DFT results

monoclinic CaGe2O5, Cd_{Ca}, 16.7% Cd by DD-r²SCANH => calculated maximum bandgap in the neighbourhood of the Fermi energy 5.897 eV, calculated ε(lowest unoccupied) − ε(highest occupied) 5.897 eV
double perovskite Ba2ScSbO6, Bi_{Sb}, 1 in 4 by r²SCAN => calculated maximum bandgap in the neighbourhood of the Fermi energy 2.402 eV, calculated ε(lowest unoccupied) − ε(highest occupied) 2.402 eV; vs lab value: undoped Ba2ScSbO6 (Fm-3m): band gap 4.2 eV (powder, diffuse reflectance)
K2ZnTe2 (C2/c, monoclinic) by HSE => calculated maximum bandgap in the neighbourhood of the Fermi energy 2.915 eV, calculated ε(lowest unoccupied) − ε(highest occupied) 2.915 eV; vs lab value: K2ZnTe2 (Ibam): band gap 3.0 eV (powder, optical)
TaPO5 (P4/nmm, tetragonal), neutral O_{i}, 28-atom cell by r²SCAN => calculated maximum bandgap in the neighbourhood of the Fermi energy 2.988 eV, calculated ε(lowest unoccupied) − ε(highest occupied) 2.988 eV